## Rb2BaSn2Se4 (rubidium barium tin selenide) in C2/m
SOGGA11-X results
calculated smallest direct gap: 2.544 eV

## C6H12P2O8 in P-1
HSE06+D3 results
atomic volume: 10.6 A^3/atom

## intermetallic MnPt4Co5 in P4/m
v2-sregTM results
average DOS within approximately ±0.2 eV of the Fermi level: 1.060 states/eV per atom
electron spin polarization in an energy window around EF: -51.01 %
largest local spin magnetic moment μ_spin: 3.211 μB

## orthorhombic SnSe in Pnma, under +3.38% shear between [010] and [001]
r2SCANh results
calculated smallest direct gap: 1.541 eV
expt.: unstrained SnSe (orthorhombic (GeS-type, Pnma)): smallest direct gap = 1.07 eV (single crystal, 20 K, photoreflectance)

## MnCu2GeS4 in I-42m, +1% biaxial strain parallel to (001)
r2SCAN results
lattice parameter a: 5.443 angstrom
lattice parameter c: 10.32 angstrom
density: 4.159 g/cc
mean nearest-neighbour (NN) spacing: 2.285 angstrom
shortest Cu–neighbor distance in the first coordination shell: 2.296 angstrom
longest Cu–neighbour distance in the first coordination sphere: 2.296 angstrom
expt.: unstrained MnCu2GeS4 (orthorhombic, Pmn21): density = 4.087 g/cm³ (X-ray density)

## Xe in P6_3/mmc, external pressure of 6 GPa
r2SCAN+D3(BJ) results
atomic volume: 39.2 A^3/atom

## Ca2FeTaO6 in P4/mmm
PBEsol results
average DOS within approximately ±0.2 eV of the Fermi level: 0.287 states/eV per atom
electron spin polarization in an energy window around EF: -53.97 %
largest local spin magnetic moment μ_spin: 2.283 μB

## SrNi2Si2 (strontium nickel silicide) in I4/mmm
SevenNet-0 (machine-learned potential) results
remark: without LO-TO splitting
ω_max(Γ): 313 cm⁻¹

## Sc5Co4Sb (scandium cobalt antimonide) in P4/mmm
mBEEF results
remark: doubtful: it includes the strain energy of another functional's geometry
E_form: -0.43 eV per atom

## WNb3SeTe7 in R3m
r2SCAN+rVV10 results
lattice parameter a: 3.620 angstrom
lattice parameter c: 82.87 angstrom
density: 7.601 g/cc
mean nearest-neighbour (NN) spacing: 2.753 angstrom

## Ga2Al2SSe5 in P-3m1
BEEF-vdW results
E_form: -0.61 eV per atom

## Mg2CdHg4Te7 (magnesium cadmium mercury telluride) in R3m
HSE06 results
calculated smallest direct gap: 0.604 eV

## intermetallic Ba4RhAg3 in R-3m
PET-MAD-S 1.6 (machine-learned potential) results
elastic stiffness c44: 15.15 GPa
Voigt-Reuss-Hill Poisson ratio ν_VRH: 0.354
longitudinal sound speed in the polycrystalline material: 2.716 km s⁻¹
vt (polycrystal): 1.292 km s⁻¹
Debye temperature from elastic wave velocities: 137.2 K

## Sb3Ga3N5As in P3m1, +1% (0001) biaxial strain, out-of-plane dimension fixed
N12 results
average DOS within approximately ±0.4 eV of the Fermi level: 0.239 states/eV per atom

## intermetallic Mn2Pd3Ag4Au2 in C2/m, magnetic ordering: ferromagnetic
AM05 results
net spin moment: 0.79 μ_B/atom

## intermetallic Co2RhAl in P4/mmm
PBEsol results
net spin moment: 0.85 μ_B/atom